Ag3Ge5P6 (I-43m): theory against experiment

Band gap
- calculated, r2SCAN: 0.68 eV
- calculated, HSE06: 0.93 eV
- calculated, r2SCAN+rVV10: 0.65 eV
- calculated, DD-RSH-CAM with spin-orbit coupling: 0.84 eV
- calculated, an optimally tuned hybrid with spin-orbit coupling: 0.82 eV
- calculated, DD-r2SCANH with spin-orbit coupling: 0.90 eV
- calculated, G0W0 with spin-orbit coupling: 0.89 eV
- experiment: 0.76 eV (single crystal, p-type)

Lattice thermal conductivity at 300 K
- calculated, Boltzmann equation in the hybrid HSE06, by the Boltzmann equation in HSE06: 0.73 W/(m K)
- experiment: 1.2 W/(m K) (thermal conductivity, 300 K, approximate, described as mainly lattice part)

Volume
- calculated, r2SCAN: 19.85 Å³/atom
- calculated, HSE06: 19.86 Å³/atom
- calculated, r2SCAN+rVV10: 19.58 Å³/atom
- experiment: 19.64 Å³/atom (diffraction)